formula & symmetry & case & functional & result & expt. \\
\hline
hexagonal MnPd3 & P63/mmc & - & r²SCAN & bulk modulus 161 GPa & - \\
hexagonal silica (SiO2) & P6322 & -3% uniaxial strain along [1-100] & non-SCC DFTB (tight binding) & volume per atom 14.3 Å³/atom & unstrained SiO2 (P3221): volume 12.56 Å³/atom (298 K, diffraction) \\